First-principles data

PBE+D3(BJ) predicts that a sheet of NbSSe [R3m] (3 layers) has a cleaving energy of 0.62 J m⁻².
DFT-LDA predicts that an isolated sheet of rhombohedral Ag2ReCl6 [No. 148] (layer count 1) has a net magnetic moment μ of 0.33 μB/atom.
PET-OMat-S (machine-learned potential) gives trigonal Ge3Si2C3 [No. 156] a mean atomic volume of 13.8 A^3/atom.
LAK predicts that Sc substituting for Y in YB2C2 [P4/mbm] (1 in 8) has a DOS near EF (about ±0.4 eV) of 0.170 states/eV per atom.
HSE06 hybrid DFT gives hexagonal MoWS4 [No. 187] a computed largest gap near EF of 1.401 eV and a computed HOMO-LUMO energy gap ΔEHL of 1.401 eV. In experiments on MoWS4 (alloy, P63/mmc), the band gap is 1.4 eV (photoluminescence at ambient conditions).
DFT (PBE) predicts that tetragonal TaAs [No. 109] has a mean atomic volume of 17.6 A^3/atom.
WC gives a (11-20)-oriented rhombohedral SnSi4C3Ge2 surface [No. 160] (film thickness 7.0 Å) a DOS near EF (about ±0.2 eV) of 0.209 states/eV per atom.
MACE-MPA-0 (machine-learned potential) predicts that a (0001)-oriented α-quartz GeO2 surface [No. 154] (film thickness 9.5 Å) has a surface energy γ of 0.49 J m⁻².
HSE06 hybrid DFT gives a (110)-oriented cubic SnPdTh surface [No. 216] (film thickness 14.2 Å) an electron affinity (EA) of 3.27 eV.
PET-OMAD-S (machine-learned potential) gives hexagonal Ti6BSi2 [No. 189] a mean atomic volume of 14.3 A^3/atom. Measurements on Ti6BSi2 (P-62m) find a volume of 14.86 Å³/atom (diffraction).
DFT (PBEsol) gives a (010) film of ScInN2 (about 8 Å thick ({110} on the underlying cubic axes)) a lattice constant a of 5.567 Å, a lattice parameter b of 10.69 Å, an average nearest-neighbour interatomic distance of 2.170 Å and a thickness between the outermost atoms of 6.483 Å.
DFT (PBE) predicts that N substituting for O (site 2 of 3) in orthorhombic NaH2AlCO5 [No. 74] (1 out of 20) has a net spin magnetic moment per cell of 1 μ_B and a maximum local spin moment of 0.703 μ_B.
DFT (PBEsol) predicts that Ba substituting for Cs (site 2 of 2) in orthorhombic Cs2Te5 [No. 63] (x_Ba = 25%) has a lattice constant a of 9.199 Å, a lattice parameter b of 12.01 Å, a c of 9.721 Å, an average nearest-neighbor distance at the 10-coordinate dopant site of 3.735 Å and a relative change in volume per atom of -4.998 %.
PET-MAD-S 1.6 (machine-learned potential) gives rhombohedral ZnPbS2 [No. 160] a mean atomic volume of 24.3 A^3/atom.
DFT (PBEsol) gives monoclinic Zr3Hf3N4 [No. 8] an average distance from Hf to its 3 nearest neighbors of 2.213 Å.
DFT (PBEsol) predicts that a (0001)-oriented hexagonal BiNa3 surface [No. 194] (film thickness 4.8 Å) has an E_vac − E_VBM of 2.78 eV.